Calculations on monoclinic Fe-Pd-Mn compound FePd$_{4}$Mn$_{4}$ in C2/m with PET-OMat-S (machine-learned potential) (remark: not the ground state; without LO-TO splitting) yield a highest zone-center phonon frequency of 241 cm⁻¹.

Calculations on trigonal B2 N1 P1 in P3m1 with rev-vdW-DF2 yield a formation energy of 0.05 eV per atom.

Calculations on WMoCo in Imm2 with DFT (r2SCAN) yield a volume of 14.1 Å³ per atom.

With hybrid DFT (HSE06), we obtain for orthorhombic N1 Si3 in Cmmm a calculated band gap of 0.00 eV.

Calculations on Be2AlGaSi2As6 in P1 with hybrid DFT (HSE06) yield a mean electron effective mass of 0.38 electron masses.

Calculations on tetragonal Cu3 N1 S4 in I$\bar{4}$2m with DFT (LDA) (remark: doubtful: it includes the strain energy of another functional's geometry) yield a formation energy of 0.03 eV per atom.

Calculations on HfTi4MoSi4 in P4/m with DFT (PBEsol) yield a density of states within about 0.2 eV of the Fermi level of 0.460 states/eV per atom.

Calculations on orthorhombic Ag1 Sb1 Te2 in Cmmm with PET-MAD-S 1.6 (machine-learned potential) yield a volume of 28.0 Å³ per atom. In experiments on Ag1 Sb1 Te2 (P4/mmm), the volume is 27.91 Å³/atom (293 K, diffraction).

With N12, we obtain for C2H8CdN2O4Te2 in P21/c (at 8 GPa) a calculated smallest direct gap of 2.035 eV.

With DFT (PBEsol), we obtain for UNi2P2 in I4/mmm (+2.25% uniaxial strain along [110], other dimensions held) a spin polarisation near the Fermi level of 43.75 %, a largest spin moment on one atom of 1.465 μB, an energy relative to the unstrained cell of 5.963 meV/atom and a uniaxial stress, positive in tension of 6.075 GPa.

With RPA@r2SCAN, we obtain for tetragonal Ag-In-Sn compound Ag$_{5}$In$_{2}$Sn in I4/mmm a formation energy of 0.03 eV per atom.

With DFT (PBEsol), we obtain for tetragonal Ni-Ag-Cu compound Ni$_{3}$Ag$_{2}$Cu$_{2}$ in I4mm a volume of 12.4 Å³ per atom.